Computed values

GeSb₂Te₄ in #160, Sn incorporated on the Sb sublattice (site 2 of 2), 1/8 substitution by r2SCAN (remark: doubtful: it includes the strain energy of another functional's geometry) -> substitution energy -0.32 eV
zinc-blende SiGe in F-43m, neutral Si-on-Ge antisite, 32-atom cell by PBE (remark: doubtful: the k-points may have missed a band edge, or a crossing of bands) -> calculated widest gap near the Fermi level 0.635 eV, calculated gap between filled and empty levels 0.635 eV [experiment: Si0.5Ge0.5 (alloy, amorphous): optical gap = 1.45 eV (film, hydrogenated a-Si,Ge:H, about 50 at.% Ge, glow discharge, Tauc plot)]
3R-MoSSe, sheet, 2 ML by HSE06@PBE (remark: doubtful) -> ionization potential 4.55 eV
GaAl₂Sb₃ in #156, (112̄0) surface, slab thickness = 6.6 Å by PBE -> surface energy 0.53 J/m2
Y₂ScAlN₄ in #166, O incorporated on the N sublattice (next to 3 Al and 3 Y), 1/16 substitution by LDA -> lattice constant a 3.216 Å, lattice constant c 31.32 Å, mean distance from the doped site to its 6 nearest neighbours 2.307 Å, change in volume per atom -0.314 %
FeCoPtNi in #10 by LDA -> density of states within about 0.4 eV of the Fermi level 1.036 states/eV per atom, spin polarisation near the Fermi level -43.62 %, largest spin moment on one atom 2.791 μB
Sr6SnPbO2 in Fm-3m by MS2 -> formation energy -1.56 eV/atom
β1-NiZn in #123, (110) surface, slab thickness = 11.3 Å by PBEsol -> density of states within about 0.2 eV of the Fermi level 0.395 states/eV per atom
altaite (PbTe), Ag incorporated on the Pb sublattice, 1/16 substitution by PBEsol -> calculated widest gap near the Fermi level 0.628 eV, calculated gap between filled and empty levels 0.000 eV [experiment: undoped PbTe (Fm-3m): band gap = 0.3 eV (approximate)]
PdSe2 in Pa-3, (001) surface, 6.1 Å film by LDA -> work function 5.22 eV [experiment: PdSe2 (puckered pentagonal layered, Pbca): work function = 4.88 eV (film, 20 layers, Kelvin probe force microscopy)]
wurtzite ZnTe in P63mc, (11-20) surface, 4.3 Å film by HSE06@PBE -> calculated smallest direct gap 3.478 eV [experiment: ZnTe (P63mc): optical gap = 3.13 eV (nanostructure, 1.5 nm, (11-20) face, UV-Vis absorption)]
ordered WSe₁.₅Te₀.₅ in #12, sheet, 1L nanosheet by PBE (remark: doubtful: it includes the strain energy of another functional's geometry) -> formation energy -0.39 eV/atom
InAl₃Ga₂As₆ in #156, C incorporated on the As sublattice (site 2 of 6), 16.7% C-doped by PBEsol -> lattice constant a 3.917 Å, lattice constant c 19.67 Å, mean distance from the doped site to its 4 nearest neighbours 2.236 Å, change in volume per atom -8.390 %
rhombohedral Sb in #166, (0001) surface, slab thickness = 18.4 Å by PBE -> calculated band gap 0.00 eV [experiment: bulk Sb (amorphous): band gap = 0.1 eV]
α-cristobalite SiO₂, (001) surface, slab thickness = 8.8 Å by PBE -> electron affinity 4.50 eV [experiment: SiO2 (amorphous): electron affinity = 0.9 eV (300 K, approximate)]
ordered Sc₀.₈In₀.₂N in #87, (001) surface, slab thickness = 6.8 Å by PBEsol -> calculated smallest direct gap 1.154 eV
GaN, (110) film, around 8 angstroms thick, outermost gallium swapped out for aluminum by HSE06@PBE -> calculated band gap 2.94 eV
Zr₅Bi₃As in #193 by LDA -> density of states within about 0.4 eV of the Fermi level 0.617 states/eV per atom
LaNi₂B₂C in #139, (100) surface, slab thickness = 5.7 Å by SevenNet-0 (machine-learned potential) -> surface energy 1.31 J/m2
TiSe2, sheet by HSE06 -> electron affinity 5.30 eV
rock-salt YbSe in #225 by PW91 -> density of states within about 0.4 eV of the Fermi level 0.826 states/eV per atom
InGa3Se4 in P3m1 by HSE06@PBE -> calculated widest gap near the Fermi level 1.391 eV, calculated gap between filled and empty levels 1.391 eV
BiSb₃SeTe₅ in #8, neutral Sb-on-Te antisite (site 2 of 5), 30-site supercell, all Δμ = 0 relative to the elemental phases by PBE+D3(BJ) -> formation energy 0.69 eV
LiAg₃ in #139 by LDA -> calculated band gap 0.00 eV